Sr2MnO3Cl (P4/nmm): theory against experiment

Lattice constant a. Calculations give 3.873 Å with DFT (r2SCAN). Experiment gives 3.845 Å (diffraction).

Volume. Calculations give 15.27 Å³/atom with DFT (PBEsol), 16.28 Å³/atom with DFT (PBE), 16.43 Å³/atom with PET-OMat-S (machine-learned potential), 15.76 Å³/atom with r2SCAN+U, 15.7 Å³/atom with DFT (r2SCAN) and 16.43 Å³/atom with PBE+U. In the lab it is 15.54 Å³/atom (diffraction) and 15.60 Å³/atom (diffraction).

Lattice constant c. Calculations give 14.65 Å with DFT (r2SCAN). In the lab it is 14.737 Å (diffraction).